Computed values

B3PW91 gives AlInP$_{2}$ in P-4m2 (+1.6% biaxial strain in the (100) plane) a calculated band gap of 2.7 eV. When In0.5Al0.5P (zincblende random alloy, F-43m) is measured, the smallest direct gap is 2.6 eV (film, low-temperature optical absorption).
DFT (PBEsol) predicts that HfZr$_{3}$N$_{4}$ in Cmmm (on the lattice of Zr3TiN4) has a calculated band gap of 0.0 eV.
r2SCAN meta-GGA gives zinc-blende ZnS in F-43m (at 7.5 GPa) a calculated band gap of 3.1 eV. Measurements on ZnS (cubic, F-43m) at ambient pressure find a band gap of 3.68 eV (298 K).
DFT (PBEsol) predicts that B2 PdCu in Pm-3m (at 20 GPa) has a calculated band gap of 0.0 eV. When PdCu (Pm-3m) at ambient pressure is measured, the band gap is 0 eV (metallic, no gap).
GW (G₀W₀@PBE) predicts that CuAu-ordered AlGaAs$_{2}$ in P-4m2 has a calculated band gap of 1.7 eV.
GW (G₀W₀@LDA) predicts that wurtzite BP in P63mc has a calculated band gap of 1.8 eV. Measurements on BP (F-43m) find a band gap of 2.0 eV (298 K).
HSE06 hybrid DFT predicts that rhombohedral Al$_{4}$C$_{3}$ (at 4 GPa) has a calculated band gap of 2.2 eV. Experimentally, Al4C3 (R-3m) at ambient pressure has a band gap of 3.0 eV (approximate value).
GW (G₀W₀@PBE) predicts that C in Fd-3m (-1.6% biaxial strain in the (001) plane) has a calculated band gap of 5.3 eV. Experimentally, unstrained C (diamond, Fd-3m) has a band gap of 5.5 eV (298 K).